Simulation summary

With r2SCAN meta-GGA, we obtain for In4BP5 (Cm) (-2% biaxial strain in the (001) plane) an average volume per atom of 22 Å^3/atom.

With Tersoff (force field), we obtain for wurtzite Si0.5Ge0.5 (P63mc, #186) an average volume per atom of 21 Å^3/atom.

Calculations on trigonal ordered InSe0.75S0.25 (P3m1, #156) with PBE+D3(BJ) yield a B0 of 29 GPa.

With HSE06@PBE, we obtain for tetragonal BaZrO3 (I4/mcm, #140) a calculated energy gap of 5.0 eV. Measurements on BaZrO3 (cubic perovskite, Pm-3m) find a band gap of 4.8 eV (powder, UV-visible spectroscopy).

With PBE0@PBE, we obtain for alpha-GaAsO4 (P3121, #152) (+3% (11-20) biaxial strain, out-of-plane dimension fixed) a calculated direct gap Eg,dir of 5.606 eV.

Calculations on L10 VIr (P4/mmm, #123) with r2SCAN meta-GGA yield a density of states within about 0.2 eV of the Fermi energy of 1.036 states/eV per atom and a ⟨vF⟩ of 4.511 10⁵ m/s.

With PET-OMat-S (machine-learned potential), we obtain for trigonal CrVAs2 (P-3m1, #164) a B0 of 75 GPa.

Calculations on ScAlBN3 (Cmcm) with rev-vdW-DF2 yield a ΔEf of -1.1 eV per atom.

With GGA-PBEsol, we obtain for orthorhombic MoFeNi2 (Pmmm, #47) (+2% equibiaxial strain in (001)) an average volume per atom of 12 Å^3/atom.

With GGA-PBE, we obtain for tetragonal Pb3Zr2SnO9 (P4mm, #99) (remark: doubtful: it includes the strain energy of another functional's geometry) a ΔEf of -2.0 eV per atom.

Calculations on a 2D sheet of ZrTe5 (in-plane εxx = εyy = +1.5%) with GGA-PBE yield a strain energy of 3.832 meV per atom and an avg. in-plane σ2D (tension > 0) of 0.928 N/m.

With r2SCAN meta-GGA, we obtain for HfZr2VN4 (Pmm2) (spins ferromagnetic) a density of states within about 0.4 eV of the Fermi energy of 0.328 states/eV per atom, a near-EF spin polarization of 13.91 % and a maximum spin magnetic moment on a single atom of 2.075 μB.

With r2SCAN+D3(BJ), we obtain for rhombohedral Sb2SeTe2 (R3m, #160) (uniaxial strain ∥ [11-20]: -1%) an average volume per atom of 31 Å^3/atom. As measured, unstrained Sb2SeTe2 (R-3m) has a volume of 30.32 Å³/atom (302 K, diffraction).

With MACE-MPA-0 (machine-learned potential), we obtain for rhombohedral In7P5As2 (R3m, #160) (uniaxial [0001] strain of +2.4%, laterally clamped) a strain energy of 5.361 meV per atom and a uniaxial stress σ (positive in tension) of 2.547 GPa.

Calculations on MnSi (P213) (on the lattice of MnGe) with GGA-PBEsol (remark: doubtful) yield a density of states within about 0.2 eV of the Fermi energy of 0.784 states/eV per atom.

Calculations on orthorhombic HfSiO4 (Fmmm, #69) (uniaxial strain ∥ [010]: -1.6%) with r2SCAN meta-GGA yield an a of 5.577 angstrom, a b lattice parameter of 13.26 angstrom, a unit-cell edge length c of 15.10 angstrom, a mass density of 3.218 g/cm^3, an average nearest-neighbor distance ⟨dNN⟩ of 1.716 angstrom and a distance from hafnium to the closest atom in its first coordination shell of 1.906 angstrom. Experiment gives unstrained HfSiO4 (tetragonal, I41/amd) a density of 7 g/cm³ (298 K).